NbTi3O8 (Pmm2) was studied in MACE-MPA-0 (machine-learned potential) (remark: without LO-TO splitting), where its highest phonon wavenumber at q = 0 (without LO–TO splitting) equals 799 cm^-1. cubic Ag₂O (Pn3̄m) (sheared by +3.6% between the [001] and [110] axes) was studied in MACE-MPA-0+D3(BJ) (machine-learned potential) (remark: without LO-TO splitting), where its highest phonon wavenumber at q = 0 (without LO–TO splitting) equals 525 cm^-1. As measured, unstrained Ag2O (Pn-3m) has a highest zone-centre phonon of 540 cm⁻¹ (powder, 300 K, far-infrared absorption).